Calculated properties

| Formula | Space group | System | Theory | Result | lab value |
|---|---|---|---|---|---|
| trigonal CoAgAl | #156 | - | PBEsol | magnetization M 0.33 μB per atom | - |
| half-Heusler TiCoSb | F-43m | -3% biaxial strain in the (111) plane | LAK | atomic volume 16.7 Å^3/atom | - |
| orthorhombic HfWO₅ | #31 | - | PBE | lowest Γ-point phonon frequency excluding acoustic modes (imaginary reported as negative) -30.30 cm^-1 | - |
| Hg3Bi2S2Cl8 | C2/m | - | PBE0@PBE | calculated min. direct gap 4.837 eV | band gap 3.26 eV (optical measurement) |